DFT results

CdInTeI (R3m, no. 160); r²SCAN+rVV10; V/N: 38 A^3/atom
tetragonal HfO$_{2}$; DFT-HSE06; V/N: 11 A^3/atom [lab value: HfO2 (P21/c): volume 11.53 Å³/atom (diffraction)]